First-principles data

monoclinic Zn6S2Se3Te [Cm] was studied in PBEsol, where its atomic volume equals 22.1 Å3/atom.

hexagonal BN (boron nitride) [P-6m2] ([11-20] axis strained uniaxially by -1.5%) was studied in rev-vdW-DF2, where its atomic volume equals 8.7 Å3/atom. Measurements on unstrained BN (F-43m) find a volume of 5.91 Å³/atom (diffraction).

Within PBE, Y3AlN4 [P-43m] is found to have an atomic volume of 16.2 Å3/atom.

rhombohedral ordered Ge0.1Si0.9 [R3m] ([1-100] axis strained uniaxially by +2%) was studied in Tersoff (force field), where its atomic volume equals 20.5 Å3/atom.

tetragonal Li2PdH4 [I4/mmm] was studied in MACE-MPA-0+D3(BJ) (machine-learned potential), where its atomic volume equals 9.0 Å3/atom.

monoclinic Mg4ZrSnO8 [P2/m] was studied in MACE-MPA-0+D3(BJ) (machine-learned potential), where its atomic volume equals 11.5 Å3/atom.

Within LDA+U, CaMnC2O6 [R-3] is found to have an atomic volume of 10.6 Å3/atom.

HfSn3S8 [R-3m] was studied in PET-OMat-S (machine-learned potential), where its atomic volume equals 24.2 Å3/atom.

Within r2SCAN, cubic Ag2PtGa [F-43m] is found to have an atomic volume of 16.0 Å3/atom.

Within r2SCAN, monoclinic ordered Sn1.5Ge1.5N4 [C2] ([100] axis strained uniaxially by +1%) is found to have an atomic volume of 13.1 Å3/atom.

monoclinic YInSi2O7 [C2] ([001] axis strained uniaxially by -3%) was studied in PET-OMat-S (machine-learned potential), where its atomic volume equals 12.7 Å3/atom.

half-Heusler ScNiBi [F-43m] (-1.6% biaxial strain in the (001) plane) was studied in PBE, where its atomic volume equals 19.9 Å3/atom.